DFT results

[r2SCAN] hexagonal Al1 Ni1 Sc1 (P-62m, No. 189): density ρ = 4.61 g/cm³, energy relative to competing phases = 13 meV/atom, cohesive energy of the solid = 4.73 eV per atom, density of states at the Fermi level = 0.84 per eV per atom
[r2SCAN] omega-Hf: modulus of rigidity = 69 GPa, elastic modulus = 171 GPa [observed: Hf (P63/mmc): Young's modulus = 140 GPa (298 K); Hf (hcp, P63/mmc): shear modulus = 55.8 GPa]
[r²SCAN+U+rVV10] Fe3O2Br5 (Cmcm): E_f = -0.84 eV per atom
[r2SCAN] cubic Co1 Re1 Ta2 (Fm-3m, No. 225): modulus of rigidity = 115 GPa, elastic modulus = 298 GPa
[PBE0] monoclinic F6 Ge1 Hg2 (C2/m, No. 12): computed smallest direct gap = 4.53 eV, density ρ = 6.10 g/cm³, energy relative to competing phases = 16 meV/atom
[r²SCAN with spin-orbit coupling, self-consistent] tetragonal Co1 Ir1 (P4/mmm, No. 123): magnetic anisotropy constant K (r²SCAN, self-consistent) = 6.90 MJ/m³, magnetocrystalline anisotropy energy (MAE) per magnetic atom from self-consistent r²SCAN calculations = 1.087 meV
[PBE0] RbTl4F5 (C2): magnetization M = 0.00 μB per atom
[r2SCAN] tetragonal Ce1 Nb3 O9 (I4mm, No. 107): cell volume per atom = 15.2 Å³ per atom
[PBE] Gd2RhPd3Sn2 (R3m): largest atomic magnetic moment = 6.95 μB, Js = 0.00 T, abs((N_↑ − N_↓)/(N_↑ + N_↓)) at EF = 1 %, lowest energy among non-FM spin configurations, referenced to FM = -4 meV per magnetic atom
[r2SCAN] rhombohedral F6 Ir1 Ra1 (R-3, No. 148) (remark: the magnetic order is undecided): magnetization M = 0.12 μB per atom
[r2SCAN] Na3MgMnO5 (Cm): cell volume per atom = 10.9 Å³ per atom
[r2SCAN] orthorhombic F1 O2 Pa1 (Pnma, No. 62): computed smallest direct gap = 2.66 eV
[HSEsol] tetragonal Cl4 Cs1 Hg1 Na1 (I-4, No. 82): cell volume per atom = 34.3 Å³ per atom
[r2SCAN] monoclinic Ag2 O6 P1 V1 (C2/m, No. 12): magnetization M = 0.00 μB per atom
[HSE06] CoF3 (Ibam): computed smallest direct gap = 4.10 eV, density ρ = 3.56 g/cm³ [observed: CoF3 (hexagonal, R-3c): density = 3.88 g/cm³]
[r2SCAN] RbLu2OF5 (Pm): E_f = -3.90 eV per atom
[r2SCAN] Ga3Al2As5 (C2): E_f = -0.52 eV per atom
[r²SCAN+rVV10] hexagonal Eu2 I1 Os2 (P6_3/mmc, No. 194): cell volume per atom = 27.5 Å³ per atom
[r²SCAN+rVV10] orthorhombic O4 Rb1 Tl2 V1 (Imm2, No. 44): bulk modulus B0 = 29 GPa
[r2SCAN] NiZn2 (P4/mmm): E_f = -0.18 eV per atom
[r2SCAN] CdS2O7 (C2): magnetization M = 0.00 μB per atom
[HSE06] orthorhombic Ag1 S2 Y1 (P2_12_12_1, No. 19): computed smallest direct gap = 2.51 eV
[HSEsol] chalcopyrite AgAlSe2: E_f = -0.75 eV per atom
[HSE06] BaZnOS (Cmcm): computed Eg = 3.41 eV [observed: optical gap = 3.9 eV (give or take 0.3, at an unstated temperature, by diffuse-reflectance spectroscopy)]
[r²SCAN+U] tetragonal F2 Fe2 O4 V1 (P4_2/mnm, No. 136): E_f = -2.17 eV per atom
[r²SCAN+U] tetragonal Mn1 Na1 O2 (I4_1/amd, No. 141): cell volume per atom = 10.4 Å³ per atom [observed: Mn1 Na1 O2 (C2/m): volume = 10.70 Å³/atom (diffraction)]
[the learned potential PET-MAD, at its own relaxed structure and not DFT's] Ca3Ru4Ge4 (I-43m): volume per atom (ML potential) = 19.66 Å³ per atom, MLIP formation energy = -0.577 eV per atom, energy above competing phases from a machine-learned potential = -26 meV/atom
[r2SCAN] monoclinic As2 Fe2 Mg1 (P2/c, No. 13): largest atomic magnetic moment = 3.05 μB, Js = 0.00 T, abs((N_↑ − N_↓)/(N_↑ + N_↓)) at EF = 0.0 %, lowest energy among non-FM spin configurations, referenced to FM = -81.7 meV per magnetic atom
[r²SCAN with spin-orbit coupling in second variation] Fe2GaIrO6 (R3): μ_orb of the most magnetic atom (r2SCAN) = 0.009 μB
[PBE] tetragonal La1 O4 U1 (I4_1/a, No. 88): E_f = -3.37 eV per atom
[r2SCAN] cubic Ba3 F1 In1 O4 (P-43m, No. 215): E_f = -2.74 eV per atom
[r2SCAN] rhombohedral Cu5 Rh2 (R-3m, No. 166): cell volume per atom = 12.3 Å³ per atom